First-principles data

Within HSE06+D3(BJ), WVS2Se2 (space group P3m1) is found to have a volume of 17.6 Å³ per atom.
Zn3InO4 (space group I-42m) was studied in DFT-LDA, where its volume equals 12.7 Å³ per atom.
Within vdW-DF2, MgTi2Zn (space group P4mm) is found to have a volume of 18.1 Å³ per atom.
Within HISS, CaLaPt4 (space group Immm) is found to have a volume of 22.3 Å³ per atom.
Within MACE-MPA-0 (machine-learned potential), CdBiS2Br (space group C2/m) is found to have a volume of 26.3 Å³ per atom. In the lab, CdBiS2Br (C2/m) shows a volume of 24.94 Å³/atom (293 K, diffraction).
Cd8S2Te3Se3 (space group P1) was studied in HSE06 hybrid DFT, where its volume equals 30.3 Å³ per atom.
Within DFT (PBEsol), In3Al2P2Sb3 (space group R3m) is found to have a volume of 28.6 Å³ per atom.
Zn2SSe (space group P3m1) was studied in Stillinger-Weber (force field), where its volume equals 21.4 Å³ per atom.
Within DFT-LDA, hexagonal titanium diboride is found to have a volume of 8.2 Å³ per atom. Experiment gives it a volume of 8.55 Å³/atom (diffraction).
Within r2SCAN meta-GGA, NaAlS2 (space group I-4m2) is found to have a volume of 20.2 Å³ per atom.
LaYCdZn (space group P4mm) was studied in MACE-MPA-0 (machine-learned potential), where its volume equals 26.5 Å³ per atom.
Ta2NbAsN2 (space group Amm2) was studied in TM, where its volume equals 12.8 Å³ per atom.
Within DFT (PBEsol), RuCuGa2 (space group Fm-3m) is found to have a volume of 13.2 Å³ per atom.
Within HSE06 hybrid DFT, ε-cobalt monosilicide ([111] axis strained uniaxially by +3%) is found to have a volume of 10.5 Å³ per atom.
Ti4CdAg (space group P4/mmm) was studied in DFT (PBEsol), where its volume equals 17.1 Å³ per atom.
Within DFT (PBEsol), Ru2PtIn (space group I4/mmm) is found to have a volume of 15.1 Å³ per atom.
Within HSE06 hybrid DFT, Ag2Au (space group I4/mmm) (+1% biaxial strain in the (001) plane) is found to have a volume of 17.7 Å³ per atom.
BAlAs2 (space group Pmm2) (-1.5% biaxial strain in the (001) plane) was studied in r2SCAN meta-GGA, where its volume equals 17.7 Å³ per atom.
Al4NAs2Bi (space group I-4) was studied in vdW-DF3-opt2, where its volume equals 20.9 Å³ per atom.
Zr2VB4 (space group Immm) ((001) biaxial strain, ε = +2.4%) was studied in r2SCAN meta-GGA, where its volume equals 11.4 Å³ per atom.
Within HSE06 hybrid DFT, SbNO (space group Cc) ((001) biaxial strain, ε = +1%) is found to have a volume of 21.0 Å³ per atom.
Within r2SCAN meta-GGA, Nb6Cd3Ag (space group Amm2) is found to have a volume of 18.8 Å³ per atom.
NH4At (space group P-43m) was studied in PET-MAD-S 1.6 (machine-learned potential), where its volume equals 14.7 Å³ per atom.
NaYBi2O6 (space group R3) was studied in BLYP, where its volume equals 16.0 Å³ per atom.
HfGeO4 (space group I41/a) (-1.2% uniaxial strain along [100]) was studied in r2SCAN meta-GGA, where its volume equals 10.3 Å³ per atom. Measurements on unstrained HfGeO4 (I41/a) find a volume of 10.34 Å³/atom (diffraction).
BaCaPbBi (space group Pmmm) was studied in MS-B86bl, where its volume equals 35.2 Å³ per atom.
PdTl2F6 (space group Fm-3m) was studied in r2SCAN meta-GGA, where its volume equals 17.3 Å³ per atom.
Within r2SCAN meta-GGA, La2PtPdP2 (space group P-6m2) is found to have a volume of 21.2 Å³ per atom.
Within DFT (PBEsol), CaPdCu4 (space group F-43m) is found to have a volume of 14.1 Å³ per atom.
Tl4InBr3I2 (space group C2/m) was studied in r2SCAN+SOC, where its volume equals 39.4 Å³ per atom.
Within r2SCAN meta-GGA, BaIr2Cd (space group R-3m) is found to have a volume of 26.0 Å³ per atom.
Ag2HfP2 (space group P-3m1) was studied in BEEF-vdW, where its volume equals 18.8 Å³ per atom.